Calculated properties

We ran PET-OMat-S (machine-learned potential) on tetragonal CdPt₂W (P4/mmm, tetragonal) and found that its C44 is 54.79 GPa, its largest normal-mode wavenumber at the simulation cell's Brillouin-zone center is 184.3 cm^-1, its VRH Poisson's ratio is 0.341, its isotropic aggregate V_P is 3.890 km/s, its S-wave velocity of the polycrystalline material is 1.912 km/s and its Debye temperature Θ_D from the average sound velocity is 250.5 K.

When rhombohedral Sn₂Cd₂MgSe₅ (R3m, rhombohedral) (ordered, space group R3m, 30% unlike pairs) is calculated with PET-OMAD-S (machine-learned potential), the C44 is 31.10 GPa, the largest normal-mode wavenumber at the simulation cell's Brillouin-zone center is 241.7 cm^-1, the energy per atom referenced to the R3m-ordered phase with 20% unlike pairs is -0.190 meV/atom, the VRH Poisson's ratio is 0.316, the isotropic aggregate V_P is 3.828 km/s and the S-wave velocity of the polycrystalline material is 1.987 km/s.

We ran PET-OMat-S (machine-learned potential) on tetragonal AlNi₂Pd₂ (I4/mmm, tetragonal) and found that its C44 is 97.35 GPa and its VRH Poisson's ratio is 0.407.

We ran PET-OMat-S (machine-learned potential) on tetragonal Mo₃HfN₂ (P4mm, tetragonal) and found that its C44 is 109.7 GPa, its VRH Poisson's ratio is 0.294, its isotropic aggregate V_P is 6.261 km/s, its S-wave velocity of the polycrystalline material is 3.379 km/s and its Debye temperature Θ_D from the average sound velocity is 482.2 K.

When trigonal NiLaO₆I (P312, trigonal) is calculated with CHGNet 0.3.0 (machine-learned potential), the C44 is 34.84 GPa, the VRH Poisson's ratio is 0.375, the isotropic aggregate V_P is 5.152 km/s, the S-wave velocity of the polycrystalline material is 2.301 km/s and the Debye temperature Θ_D from the average sound velocity is 322.2 K.

We ran PET-OMat-S (machine-learned potential) on hexagonal Cu₆NbY₂ (P6/mmm, hexagonal) and found that its C44 is 23.98 GPa, its VRH Poisson's ratio is 0.360, its isotropic aggregate V_P is 4.169 km/s, its S-wave velocity of the polycrystalline material is 1.948 km/s and its Debye temperature Θ_D from the average sound velocity is 257.1 K.

When tetragonal GaAgS₂ is calculated with PET-OMat-S (machine-learned potential), the C44 is 26.29 GPa, the VRH Poisson's ratio is 0.349, the isotropic aggregate V_P is 4.389 km/s, the S-wave velocity of the polycrystalline material is 2.115 km/s and the Debye temperature Θ_D from the average sound velocity is 252.2 K. As measured, it has a C44 of 24.1 GPa (tetragonal, single crystal, 298 K), a Poisson's ratio of 0.37 and a Debye temperature of 255 K.

We ran CHGNet 0.3.0 (machine-learned potential) on trigonal IrFeBaO₆ (P312, trigonal) (at 1.5 gigapascals) and found that its C44 is 20.25 GPa, its VRH Poisson's ratio is 0.372, its isotropic aggregate V_P is 3.947 km/s, its S-wave velocity of the polycrystalline material is 1.780 km/s and its Debye temperature Θ_D from the average sound velocity is 241.9 K.

When Sc2MnRuCo4C2 (I4/mmm) is calculated with PET-OMat-S (machine-learned potential), the C44 is 97.56 GPa, the VRH Poisson's ratio is 0.268, the isotropic aggregate V_P is 6.795 km/s, the S-wave velocity of the polycrystalline material is 3.827 km/s and the Debye temperature Θ_D from the average sound velocity is 559.6 K.

We ran Stillinger-Weber (force field) on trigonal Hg₂Cd₂SSe₃ (P3m1, trigonal) and found that its C44 is 23.34 GPa, its VRH Poisson's ratio is 0.295, its isotropic aggregate V_P is 3.624 km/s, its S-wave velocity of the polycrystalline material is 1.955 km/s and its Debye temperature Θ_D from the average sound velocity is 216.2 K.

When cubic ZnRu₂Nb (Fm3̄m, cubic) (with the lattice vectors of WRu₂Zn) is calculated with PBEsol, the C44 is 127.2 GPa, the VRH Poisson's ratio is 0.342, the isotropic aggregate V_P is 6.125 km/s, the S-wave velocity of the polycrystalline material is 2.998 km/s and the Debye temperature Θ_D from the average sound velocity is 417.4 K.

When trigonal VZr₃C₂P₂ (P3̄m1, trigonal) is calculated with PET-MAD-S 1.6 (machine-learned potential), the C44 is 155.1 GPa, the VRH Poisson's ratio is 0.219, the isotropic aggregate V_P is 7.480 km/s, the S-wave velocity of the polycrystalline material is 4.487 km/s and the Debye temperature Θ_D from the average sound velocity is 606.2 K.

We ran r2SCAN+rVV10 on As4SeS2 (R-3m) and found that its C44 is 24.09 GPa and its VRH Poisson's ratio is 0.252.

When trigonal Dy₂MgS₃ (P3̄m1, trigonal) is calculated with PET-OMat-S (machine-learned potential), the C44 is 58.42 GPa, the VRH Poisson's ratio is 0.287, the isotropic aggregate V_P is 4.760 km/s, the S-wave velocity of the polycrystalline material is 2.602 km/s and the Debye temperature Θ_D from the average sound velocity is 317.5 K.

When CrTiNbN3 (P3m1) is calculated with SevenNet-0 (machine-learned potential), the C44 is 66.19 GPa, the VRH Poisson's ratio is 0.363, the isotropic aggregate V_P is 5.923 km/s, the S-wave velocity of the polycrystalline material is 2.747 km/s and the Debye temperature Θ_D from the average sound velocity is 429.2 K.

When cubic AlFeMnMo (F4̄3m, cubic) is calculated with r2SCAN, the C44 is 143.9 GPa, the VRH Poisson's ratio is 0.259, the isotropic aggregate V_P is 7.445 km/s, the S-wave velocity of the polycrystalline material is 4.247 km/s and the Debye temperature Θ_D from the average sound velocity is 607.1 K.

We ran PET-MAD-S 1.6 (machine-learned potential) on rhombohedral Zn₃Mg₂SSe₄ (R3m, rhombohedral) and found that its C44 is 19.35 GPa, its VRH Poisson's ratio is 0.312, its isotropic aggregate V_P is 4.582 km/s, its S-wave velocity of the polycrystalline material is 2.396 km/s and its Debye temperature Θ_D from the average sound velocity is 278.9 K.

We ran PET-MAD-S 1.6 (machine-learned potential) on PbSi6C3Ge4 (R3m) and found that its C44 is 42.28 GPa, its VRH Poisson's ratio is 0.279, its isotropic aggregate V_P is 5.902 km/s, its S-wave velocity of the polycrystalline material is 3.265 km/s and its Debye temperature Θ_D from the average sound velocity is 416.8 K.

When tetragonal Zn₄Ag₅V (P4/mmm, tetragonal) is calculated with PET-OMat-S (machine-learned potential), the C44 is 51.27 GPa, the VRH Poisson's ratio is 0.363, the isotropic aggregate V_P is 3.689 km/s, the S-wave velocity of the polycrystalline material is 1.713 km/s and the Debye temperature Θ_D from the average sound velocity is 226.9 K.

When rhombohedral Ni₂PtSc₄Ge (R3̄m, rhombohedral) is calculated with MACE-MPA-0 (machine-learned potential), the C44 is 23.15 GPa, the VRH Poisson's ratio is 0.367, the isotropic aggregate V_P is 4.542 km/s, the S-wave velocity of the polycrystalline material is 2.079 km/s and the Debye temperature Θ_D from the average sound velocity is 270.7 K.

We ran PET-OMat-S (machine-learned potential) on hexagonal Mn₃S₂Se (P6₃mc, hexagonal) and found that its C44 is 15.96 GPa, its VRH Poisson's ratio is 0.348, its isotropic aggregate V_P is 4.667 km/s, its S-wave velocity of the polycrystalline material is 2.254 km/s and its Debye temperature Θ_D from the average sound velocity is 262.6 K.

When rhombohedral SnCd₄Se₂Te₃ (R3̄m, rhombohedral) is calculated with PET-OMat-S (machine-learned potential), the C44 is 22.57 GPa, the VRH Poisson's ratio is 0.309, the isotropic aggregate V_P is 3.313 km/s, the S-wave velocity of the polycrystalline material is 1.742 km/s and the Debye temperature Θ_D from the average sound velocity is 191.9 K.

When rhombohedral Nb₃HfC₃Si (R3m, rhombohedral) is calculated with MACE-MPA-0 (machine-learned potential), the C44 is 110.6 GPa, the VRH Poisson's ratio is 0.295, the isotropic aggregate V_P is 6.774 km/s, the S-wave velocity of the polycrystalline material is 3.650 km/s and the Debye temperature Θ_D from the average sound velocity is 515.0 K.

We ran PET-OMAD-S (machine-learned potential) on rhombohedral LaRbSe₂ (R3̄m, rhombohedral) and found that its C44 is 20.55 GPa, its VRH Poisson's ratio is 0.282, its isotropic aggregate V_P is 3.450 km/s, its S-wave velocity of the polycrystalline material is 1.900 km/s and its Debye temperature Θ_D from the average sound velocity is 196.2 K.

We ran PET-OMat-S (machine-learned potential) on trigonal Be₄Mg₂Se₃Te₃ (P3m1, trigonal) and found that its C44 is 19.28 GPa, its VRH Poisson's ratio is 0.285, its isotropic aggregate V_P is 4.527 km/s, its S-wave velocity of the polycrystalline material is 2.483 km/s and its Debye temperature Θ_D from the average sound velocity is 288.5 K.

When trigonal Mo₃V₂Nb₄ (P3̄m1, trigonal) is calculated with PET-OMat-S (machine-learned potential), the C44 is 50.60 GPa, the VRH Poisson's ratio is 0.420, the isotropic aggregate V_P is 5.239 km/s, the S-wave velocity of the polycrystalline material is 1.944 km/s and the Debye temperature Θ_D from the average sound velocity is 258.8 K.

When tetragonal Tl₄RhLaSi₂ (P4/mmm, tetragonal) is calculated with HSE06, the C44 is 24.68 GPa and the VRH Poisson's ratio is 0.405.

We ran rVV10 on Sn2GeSSe5 (P3m1) and found that its C44 is 7.51 GPa and its VRH Poisson's ratio is 0.328.

When tetragonal Ni₃Pt₄Co (I4/mmm, tetragonal) is calculated with EAM (force field), the C44 is 89.07 GPa, the VRH Poisson's ratio is 0.377, the isotropic aggregate V_P is 4.227 km/s, the S-wave velocity of the polycrystalline material is 1.879 km/s and the Debye temperature Θ_D from the average sound velocity is 270.8 K.

When rhombohedral TiMn₂NiO₆ (R3, rhombohedral) is calculated with PET-OMat-S (machine-learned potential), the C44 is 70.93 GPa, the VRH Poisson's ratio is 0.298, the isotropic aggregate V_P is 7.340 km/s, the S-wave velocity of the polycrystalline material is 3.939 km/s and the Debye temperature Θ_D from the average sound velocity is 596.9 K.

When Hf2ZnNi3Al2 (P3m1) is calculated with MACE-MPA-0 (machine-learned potential), the C44 is 71.04 GPa, the VRH Poisson's ratio is 0.277, the isotropic aggregate V_P is 5.238 km/s, the S-wave velocity of the polycrystalline material is 2.911 km/s and the Debye temperature Θ_D from the average sound velocity is 391.7 K.

We ran PET-OMat-S+D3(BJ) (machine-learned potential) on trigonal Hg₆Cd₂S₅Se₃ (P3m1, trigonal) and found that its C44 is 13.02 GPa, its VRH Poisson's ratio is 0.370, its isotropic aggregate V_P is 3.220 km/s, its S-wave velocity of the polycrystalline material is 1.463 km/s and its Debye temperature Θ_D from the average sound velocity is 163.5 K.